At the vdW-DF-cx level, WSeTe (C2/m) (-3% biaxial strain in the (100) plane) shows a calculated energy gap of 0.0 eV.

At the HSE12s level, SrPdF6 (Fm-3m) shows a calculated energy gap of 5.3 eV.

At the HSE06 level, BeZn3S4 (P-43m) shows a calculated energy gap of 4.0 eV.

At the M06-SX level, BaSi2 (barium silicide) (P6/mmm) (-2% biaxial strain in the (11-20) plane) shows a calculated energy gap of 0.0 eV. Experiment gives unstrained BaSi2 (orthorhombic) a band gap of 1.3 eV (polycrystal, resistivity vs temperature).

According to ωB97X, cubic double perovskite strontium aluminum tantalate (-1.2% uniaxial strain along [001]) has a calculated energy gap of 10.4 eV.

At the r2SCAN+D3(BJ) level, Nb2O2IBr3 (P1) (+3% uniaxial strain along [010], other dimensions held) shows a calculated energy gap of 1.0 eV.

According to HSE06, monoclinic AgCNS (at 8 GPa) has a calculated energy gap of 2.7 eV. When AgCNS (C2/c) is measured, the band gap is 3.4 eV (powder, nanostructure, diffuse reflectance).

At the r2SCAN level, CuAg (P6/mmm) shows a calculated energy gap of 0.0 eV.

According to PBEsol, ordered Sn0.25Si0.25Ge0.5 (Pmm2) (-2.4% uniaxial strain along [100], other dimensions held) has a calculated energy gap of 0.0 eV.

According to r2SCAN, Rb2PdHg2Cl8 (C2/m) has a calculated energy gap of 2.0 eV.

According to HSEsol, MgZn3S2Se2 (R3m) has a calculated energy gap of 0.4 eV.

According to r2SCAN, WCu5 (Cmmm) has a calculated energy gap of 0.0 eV.

At the HSE06 level, MgCdZn2O4 (Cmmm) (+1.5% shear strain between [010] and [001]) shows a calculated energy gap of 2.5 eV.

At the rVV10 level, La4Pt4IBr3 (Cm) shows a calculated energy gap of 1.2 eV.

According to r2SCAN+rVV10, NbNi2 (Immm) (+3.6% biaxial strain in the (001) plane, other dimensions held) has a calculated energy gap of 0.0 eV.

At the HSE06 level, GaAlAs2 (C2/m) (on the lattice of GaAlP2) shows a calculated energy gap of 0.6 eV.

At the BLYP level, Si3CGe2 (I-4m2) (-3.6% uniaxial strain along [110]) shows a calculated energy gap of 0.0 eV.

According to HSE06, Ta3Au2 (I4/mmm) has a calculated energy gap of 0.0 eV.

According to HSE06, CrMo2Si (Ama2) has a calculated energy gap of 0.0 eV.

At the HSE06 level, ordered Ge0.25Si0.75 (R3m) shows a calculated energy gap of 1.1 eV.

At the HSEsol level, HfMoS3Te (P3m1) (-0.8% biaxial strain in the (0001) plane) shows a calculated energy gap of 0.0 eV.

At the HSEsol level, TaSiSb (P4/nmm) shows a calculated energy gap of 0.0 eV.

According to HSE06, W2NbAl (P42/mmc) has a calculated energy gap of 0.0 eV.

At the evGW@r2SCAN level, In2GaP3 (I-4m2) (at 8 GPa) shows a calculated energy gap of 2.2 eV.

At the HSE03 level, TiWP (Pmmn) shows a calculated energy gap of 0.0 eV.

At the LDA level, In5Ga2As7 (I-4m2) shows a calculated energy gap of 0.0 eV.

According to PBEsol, cristobalite-type BAsO4 (I-4) (-1.2% biaxial strain in the (110) plane) has a calculated energy gap of 4.4 eV.

According to HISS, Zr2CuAl2 (P4/mbm) (on the lattice of Zr2AuAl2) has a calculated energy gap of 0.0 eV.

At the r2SCANh level, zinc-blende cadmium monosulfide (+3% shear strain between [110] and [001]) shows a calculated energy gap of 2.1 eV. In experiments on unstrained CdS (zincblende, F-43m), the band gap is 2.4 eV (300 K, direct).

At the PBEsol level, In2Al2NP3 (Pmm2) (-1.5% uniaxial strain along [010]) shows a calculated energy gap of 0.2 eV.

At the HSE06 level, TiNbGa6 (P4/mmm) (on the lattice of TiNbAl6) shows a calculated energy gap of 0.0 eV.

At the LDA level, 3C-BaOsO3 (at 16 GPa) shows a calculated energy gap of 0.0 eV. When BaOsO3 (Pm-3m) at ambient pressure is measured, the band gap is 0 eV (a metal, no gap).